Calculated properties

Calculations on triclinic Ba2LaRuO6 [P-1] (-1% uniaxial strain along [100]) with WC yield a net spin moment of 0.30 Bohr magnetons per atom. Calculations on monoclinic Ga2Al2GeO8 [C2/m] with r2SCAN+rVV10 yield a CBM effective mass of 0.35 mₑ. With PBE+D3(BJ), we obtain for tetragonal Cu2AlGaS4 [I-4] a hole effective mass mh* harmonically averaged over directions of 0.511 mₑ. Calculations on hexagonal W3ReSe8 [P-6m2] (at 1.5 GPa) with rVV10 yield a mean density of states in a window of roughly ±0.4 eV centred on EF of 0.260 states/eV per atom, a spin polarization ratio near the Fermi energy of 19.11 % and a highest spin moment of any atom of 0.352 μ_B. Calculations on cubic HgFeAl4Se8 [F-43m] (on the lattice of HgFeAl4S8) with DFT (PBEsol) yield an average distance from each atom to its closest neighbor of 2.370 Å and an average of the 4 shortest interatomic distances from the Se site of 2.416 Å. Calculations on tetragonal Zn5S2SeTe2 [I-4m2] with DFT-LDA yield a CBM effective mass of 0.12 mₑ. With DFT-LDA, we obtain for In4PAsSb2 [I-4] (-0.75% biaxial strain in the (001) plane) a strain component in the direction normal to (001) of 0.880 %. With PBE+U, we obtain for NaLi2VO3 [P42/mnm] a unit cell dimension a of 9.461 Å and a unit-cell edge length c of 3.810 Å. With PW91, we obtain for hexagonal Ti2VC2Si [P6_3mc] (remark: doubtful: it includes the strain energy of another functional's geometry) an E_form of -0.82 eV/atom. Calculations on trigonal SnSi5 [P3m1] with DFT (PBEsol) (remark: without LO-TO splitting) yield a highest optical phonon frequency at Γ of 481 cm^-1. With PBEsol+D3, we obtain for WZ aluminum arsenide an average volume per atom of 22.9 Å3/atom. Experiment gives AlAs (F-43m) a volume of 22.67 Å³/atom (diffraction). With r2SCAN+rVV10, we obtain for a free-standing 2D crystal of CdTeMoO6 (+3% uniaxial strain in its plane, at right angles to a shortest lattice vector) an E_strained − E_unstrained of 1.587 meV per atom and a uniaxial stress as force per unit width (positive for tension) of 1.595 N/m. With DFT (PBEsol), we obtain for B2 CoFe [Pm-3m] an average volume per atom of 11.1 Å3/atom. In the lab, CoFe (Pm-3m) shows a volume of 11.66 Å³/atom (diffraction). With PBE0, we obtain for ilmenite-type cobalt metatitanate a net spin moment of 0.60 Bohr magnetons per atom. With DFT (PBE), we obtain for orthorhombic InAl2N3 [Cmc2_1] (+2% biaxial strain in the (001) plane) an average volume per atom of 12.5 Å3/atom. With r2SCAN meta-GGA, we obtain for trigonal In2AlAsSb2 [P3m1] (+1% biaxial strain in the (0001) plane) a strain component in the direction normal to (0001) of -0.567 %. With DFT (PBE), we obtain for rhombohedral SnSi6C7 [R3m] (-2% biaxial strain in the (11-20) plane) a unit cell dimension a of 3.125 Å, a unit-cell edge length c of 53.53 Å, a density ρ of 4.030 g cm⁻³, an average distance from each atom to its closest neighbor of 1.878 Å, a shortest Sn nearest-neighbour distance of 2.037 Å and a longest Sn bond length in the first coordination shell of 2.169 Å. With DFT (PBEsol), we obtain for monoclinic TiSn3S4Se4 [C2/m] (-2.4% uniaxial strain along [001]) an average volume per atom of 23.6 Å3/atom. With DFT (PBEsol), we obtain for monoclinic hafnium titanate [P2_1/m] a CBM effective mass of 1.41 mₑ. Calculations on tetragonal MnFe4Pt2Ni3 [P4mm] with PET-OMat-S (machine-learned potential) yield an E_form of -0.10 eV/atom. With rigid-ion Morse (force field), we obtain for orthorhombic Li2Sn2O5 [Ccc2] a wavenumber of the lowest-lying optical phonon at the Brillouin zone centre (negative if imaginary) of 57.21 cm^-1. With PBE+D3(BJ), we obtain for wurtzite indium(III) antimonide (+1.5% shear strain between [0001] and [11-20]) an E_strained − E_unstrained of 0.370 meV per atom and a shear component of the stress tensor of 0.224 GPa. Calculations on α-GaAsO4 [P3121] (+3% biaxial strain in the (11-20) plane) with MACE-MPA-0 (machine-learned potential) yield an average volume per atom of 15.8 Å3/atom. In the lab, unstrained GaAsO4 (P3121) shows a volume of 13.61 Å³/atom (173 K, diffraction). Calculations on tetragonal Au2PdIn [P4/mmm] (-3% biaxial strain in the (001) plane, other dimensions held) with rSCAN yield a mean density of states in a window of roughly ±0.2 eV centred on EF of 0.372 states/eV per atom and an average band velocity magnitude at EF of 7.979 10⁵ m/s. Calculations on rutile ferrous fluoride [P4_2/mnm] with DFT (PBEsol) yield a shear modulus (VRH average) of 28.90 GPa, a Young's modulus (Voigt–Reuss–Hill average) of 79.83 GPa, a highest spin moment of any atom of 3.487 μ_B, a VRH Poisson's ratio of 0.381 and an aggregate compressional wave velocity VP of 5.889 km/s. In the lab, it shows an ordered moment of 4 μB (for Fe, 23 K). With r2SCAN meta-GGA, we obtain for tetragonal strontium aluminum tantalate [P4/mmm] (+1.5% biaxial strain in the (001) plane) (remark: doubtful) a CBM effective mass of 0.45 mₑ. With DFT (PBEsol), we obtain for CPb3 [Pm] an E_form of 0.68 eV/atom. Calculations on CoPd [P4/mmm] (-1% biaxial strain in the (001) plane) with DFT (PBEsol) yield a strain component in the direction normal to (001) of 1.074 %. With DFT (PBE), we obtain for trigonal Zn4SSe2Te [P3m1] a calculated bandgap energy of 0.45 eV. With rev-vdW-DF2, we obtain for InGe2SbTe5 [P3m1] (remark: doubtful: the gap is so narrow that the bands may be crossed or inverted) a calculated minimum vertical band gap of 0.576 eV. With GW (G0W0@PBE), we obtain for rhombohedral AsAlO3 [R3m] a calculated bandgap energy of 5.51 eV. Calculations on rhombohedral Mo2CoNiSi2 [R-3m] with DFT (PBEsol) yield a density ρ of 7.110 g cm⁻³, an average distance from each atom to its closest neighbor of 2.366 Å and an average of the 10 shortest interatomic distances from the Mo site of 2.677 Å.